Bi6FeTi4O18 [Fmm2, #42]; r2SCAN+U shifted to the HSE06 gap; n(0): 2.42; ε_inf: 5.84; real part of the complex refractive index at 589 nm: 2.54; Δn (long-wavelength limit): 0.119; birefringence at 589 nm: 0.127; optical absorption edge at 1 μm⁻¹ (direct transitions only): 2.54 eV
Ta2VF12 [P-1, #2]; r2SCAN+U+rVV10 shifted to the HSE06 gap; n(0): 1.61; ε_inf: 2.59; real part of the complex refractive index at 589 nm: 1.65; Δn (long-wavelength limit): 0.022; birefringence at 589 nm: 0.041; Abbe number Vd: 12
Sr2BiCoO6 [I4/m, #87]; r2SCAN+U shifted to the HSE06 gap; n(0): 2.33; ε_inf: 5.45; real part of the complex refractive index at 589 nm: 2.57; Δn (long-wavelength limit): 0.164; birefringence at 589 nm: 0.239; optical absorption edge at 1 μm⁻¹ (direct transitions only): 2.64 eV
RbAgSrCl4 [P21/m, #11]; r2SCAN+rVV10 shifted to the HSE06 gap; n(0): 1.71; ε_inf: 2.91; real part of the complex refractive index at 589 nm: 1.73; Δn (long-wavelength limit): 0.045; birefringence at 589 nm: 0.048; Abbe number Vd: 42
LiCuU2O2Se2 [P-4m2, #115]; r2SCAN shifted to the HSE06 gap; n(0): 2.99; ε_inf: 8.92; real part of the complex refractive index at 589 nm: 2.68; Δn (long-wavelength limit): 0.175; birefringence at 589 nm: 0.057; optical absorption edge at 1 μm⁻¹ (direct transitions only): 1.49 eV
ZnRh2Se4 [Fd-3m, #227]; r2SCAN shifted to the HSE06 gap; n(0): 3.49; ε_inf: 12.2; real part of the complex refractive index at 589 nm: 4.62; optical absorption edge at 1 μm⁻¹ (direct transitions only): 1.62 eV; calculated offset of the absorption onset above the band gap: 0.28 eV; optical absorption edge at 10 μm⁻¹ (direct transitions only): 1.97 eV
Rb2LiSb [Cmcm, #63]; r2SCAN+rVV10 shifted to the HSE06 gap; n(0): 2.45; ε_inf: 6.01; real part of the complex refractive index at 589 nm: 3.14; Δn (long-wavelength limit): 0.061; birefringence at 589 nm: 0.088; optical absorption edge at 1 μm⁻¹ (direct transitions only): 1.65 eV
CsScP2Se4S3 [C2, #5]; r2SCAN+rVV10 shifted to the HSE06 gap; n(0): 2.34; ε_inf: 5.46; real part of the complex refractive index at 589 nm: 2.50; Δn (long-wavelength limit): 0.113; birefringence at 589 nm: 0.176; optical absorption edge at 1 μm⁻¹ (direct transitions only): 2.62 eV
C11H21AlO6 [P-1, #2]; r2SCAN+rVV10 shifted to the HSE06 gap; n(0): 1.54; ε_inf: 2.36; real part of the complex refractive index at 589 nm: 1.55; Δn (long-wavelength limit): 0.044; birefringence at 589 nm: 0.046; Abbe number Vd: 59
orthorhombic lanthanum pentaphosphate; r2SCAN shifted to the HSE06 gap; n(0): 1.59; ε_inf: 2.53; real part of the complex refractive index at 589 nm: 1.60; Δn (long-wavelength limit): 0.021; birefringence at 589 nm: 0.022; Abbe number Vd: 81
AsOCl [C2]; r2SCAN+rVV10 shifted to the HSE06 gap; n(0): 1.90; ε_inf: 3.62; real part of the complex refractive index at 589 nm: 1.95; Δn (long-wavelength limit): 0.267; birefringence at 589 nm: 0.307; Abbe number Vd: 26
BaV2(P2O7)2 [P-1, #2]; r2SCAN+U shifted to the HSE06 gap; n(0): 1.66; ε_inf: 2.74; real part of the complex refractive index at 589 nm: 1.68; Δn (long-wavelength limit): 0.039; birefringence at 589 nm: 0.045; Abbe number Vd: 43
NaGaBr3 [P21/m, #11]; r2SCAN+rVV10 shifted to the HSE06 gap; n(0): 1.84; ε_inf: 3.39; real part of the complex refractive index at 589 nm: 1.89; Δn (long-wavelength limit): 0.017; birefringence at 589 nm: 0.021; Abbe number Vd: 22
Cs3Er2YS6 [C2/m, #12]; r2SCAN+rVV10 shifted to the HSE06 gap; n(0): 2.17; ε_inf: 4.72; real part of the complex refractive index at 589 nm: 2.27; Δn (long-wavelength limit): 0.049; birefringence at 589 nm: 0.061; Abbe number Vd: 16
RbAuTe2 [P4/mbm, #127]; r2SCAN+rVV10 shifted to the HSE06 gap; n(0): 3.00; ε_inf: 9.03; real part of the complex refractive index at 589 nm: 4.68; Δn (long-wavelength limit): 1.025; birefringence at 589 nm: 3.407; optical absorption edge at 1 μm⁻¹ (direct transitions only): 1.79 eV
Bi2ScS4Br [C2/m, #12]; r2SCAN shifted to the HSE06 gap + SOC; n(0): 3.04; ε_inf: 9.25; real part of the complex refractive index at 589 nm: 3.61; Δn (long-wavelength limit): 0.246; birefringence at 589 nm: 0.390; optical absorption edge at 1 μm⁻¹ (direct transitions only): 2.14 eV
RaMnS2 [Cmcm, #63]; r2SCAN+rVV10 shifted to the HSE06 gap; n(0): 2.28; ε_inf: 5.21; real part of the complex refractive index at 589 nm: 2.40; Δn (long-wavelength limit): 0.031; birefringence at 589 nm: 0.030; Abbe number Vd: 14
Na2ThNpN4 [P2/m, #10]; r2SCAN shifted to the HSE06 gap; n(0): 2.57; ε_inf: 6.60; real part of the complex refractive index at 589 nm: 2.82; Δn (long-wavelength limit): 0.565; birefringence at 589 nm: 0.706; optical absorption edge at 1 μm⁻¹ (direct transitions only): 2.52 eV
C9H19NO7 [P1, #1]; r2SCAN+rVV10 shifted to the HSE06 gap; n(0): 1.57; ε_inf: 2.46; real part of the complex refractive index at 589 nm: 1.58; Δn (long-wavelength limit): 0.056; birefringence at 589 nm: 0.059; Abbe number Vd: 71
Mg2HgSe3 [Cc, #9]; r2SCAN+rVV10 shifted to the HSE06 gap; n(0): 2.36; ε_inf: 5.58; real part of the complex refractive index at 589 nm: 2.62; Δn (long-wavelength limit): 0.023; birefringence at 589 nm: 0.072; optical absorption edge at 1 μm⁻¹ (direct transitions only): 2.25 eV
Ca3MgBr6Cl2 [C2/m, #12]; r2SCAN+rVV10 shifted to the HSE06 gap; n(0): 1.77; ε_inf: 3.14; real part of the complex refractive index at 589 nm: 1.80; Δn (long-wavelength limit): 0.024; birefringence at 589 nm: 0.026; Abbe number Vd: 37
Rb3Pu(PO4)2 [C2/m]; r2SCAN shifted to the HSE06 gap; n(0): 1.60; ε_inf: 2.57; real part of the complex refractive index at 589 nm: 1.62; Δn (long-wavelength limit): 0.016; birefringence at 589 nm: 0.018; Abbe number Vd: 69
Cu3O2(AsO4) [Cmc21, #36]; r2SCAN shifted to the HSE06 gap; n(0): 2.25; ε_inf: 5.08; real part of the complex refractive index at 589 nm: 2.50; Δn (long-wavelength limit): 0.385; birefringence at 589 nm: 0.471; optical absorption edge at 1 μm⁻¹ (direct transitions only): 2.73 eV
RbGeH [P21/m, #11]; r2SCAN+rVV10 shifted to the HSE06 gap; n(0): 2.67; ε_inf: 7.15; real part of the complex refractive index at 589 nm: 3.42; Δn (long-wavelength limit): 0.976; birefringence at 589 nm: 2.503; optical absorption edge at 1 μm⁻¹ (direct transitions only): 1.17 eV
Ba2AlSbTe5 [Cmc21, #36]; r2SCAN+rVV10 shifted to the HSE06 gap; n(0): 3.07; ε_inf: 9.45; real part of the complex refractive index at 589 nm: 4.02; Δn (long-wavelength limit): 0.223; birefringence at 589 nm: 0.699; optical absorption edge at 1 μm⁻¹ (direct transitions only): 1.97 eV
Ac3NpO7 [Cmcm, #63]; r2SCAN shifted to the HSE06 gap; n(0): 1.96; ε_inf: 3.83; real part of the complex refractive index at 589 nm: 1.99; Δn (long-wavelength limit): 0.044; birefringence at 589 nm: 0.039; Abbe number Vd: 38
C6H26As2Mn3N8S6 [P-1, #2]; r2SCAN+rVV10 shifted to the HSE06 gap; n(0): 1.96; ε_inf: 3.84; real part of the complex refractive index at 589 nm: 2.02; Δn (long-wavelength limit): 0.128; birefringence at 589 nm: 0.150; Abbe number Vd: 20
C8H7CoNO5 [P-1]; r2SCAN+rVV10 shifted to the HSE06 gap; n(0): 1.78; ε_inf: 3.17; real part of the complex refractive index at 589 nm: 1.83; Δn (long-wavelength limit): 0.363; birefringence at 589 nm: 0.405; Abbe number Vd: 24
SrLaCuSe3 [Pnma, #62]; r2SCAN+rVV10 shifted to the HSE06 gap; n(0): 2.68; ε_inf: 7.20; real part of the complex refractive index at 589 nm: 2.92; Δn (long-wavelength limit): 0.052; birefringence at 589 nm: 0.103; optical absorption edge at 1 μm⁻¹ (direct transitions only): 1.61 eV
RbBiMn2Cl8 [P-1, #2]; r2SCAN+U+rVV10 shifted to the HSE06 gap; n(0): 1.87; ε_inf: 3.49; real part of the complex refractive index at 589 nm: 1.93; Δn (long-wavelength limit): 0.054; birefringence at 589 nm: 0.065; Abbe number Vd: 21
jimboite (manganese orthoborate); r2SCAN+U shifted to the HSE06 gap; n(0): 1.79; ε_inf: 3.22; real part of the complex refractive index at 589 nm: 1.82; Δn (long-wavelength limit): 0.017; birefringence at 589 nm: 0.017; Abbe number Vd: 47; vs lab value: refractive index = 1.821 (at 589 nm, greatest principal value)
SrPb2HgF8 [Pmmm]; r2SCAN shifted to the HSE06 gap; n(0): 1.73; ε_inf: 2.98; real part of the complex refractive index at 589 nm: 1.76; Δn (long-wavelength limit): 0.010; birefringence at 589 nm: 0.012; Abbe number Vd: 34